Compound & Symmetry & Case & expt. & Theory & Result \\
\hline
InAl6N7 & R3m & - & - & HSE03 & calculated minimum direct band gap 2.309 eV \\
Li2CaSnTe2Se2 & Fmm2 & - & - & N12-SX & calculated minimum direct band gap 1.645 eV \\
ordered Mg0.5Cd0.5Se & R3m & - & - & DD-r2SCANH & calculated minimum direct band gap 2.774 eV \\
Rb3AuI2 & I4/mmm & - & - & r2SCAN-L & calculated minimum direct band gap 3.202 eV \\
Sr2YSbO6 & C2/m & - & - & DD-RSH-CAM+SOC & calculated minimum direct band gap 7.539 eV \\
ScAlN2 & P4/mmm & - & - & GW (G₀W₀@PBE) & calculated minimum direct band gap 1.657 eV \\
BeAg2SnS4 & I-42m & - & - & WC & calculated minimum direct band gap 0.326 eV \\
Cd4HgSSe4 & R3m & +1.6% biaxial strain in the (0001) plane, other dimensions held & - & DD-r2SCANH & calculated minimum direct band gap 1.081 eV \\
KInSe2 & I-4m2 & on the lattice of KInS2 & KInSe2 (C2/c): optical gap 2.71 eV (at an unstated temperature, from a Tauc plot of absorption, on a film) & r2SCANh & calculated minimum direct band gap 2.540 eV \\
Au3NbTe4 & P-43m & - & - & DFT (r2SCAN) & calculated minimum direct band gap 1.361 eV \\
ordered Zn0.8Cd0.2S & I-4m2 & - & Zn0.8Cd0.2S (alloy, F-43m): band gap 3.25 eV (film, 190 nm, optical absorption) & hybrid DFT (HSE06) & calculated minimum direct band gap 2.953 eV; direction-averaged hole mass mh (harmonic mean) 0.435 m_e \\
MgCd3SeTe3 & P3m1 & - & - & hybrid DFT (HSE06) & calculated minimum direct band gap 1.410 eV \\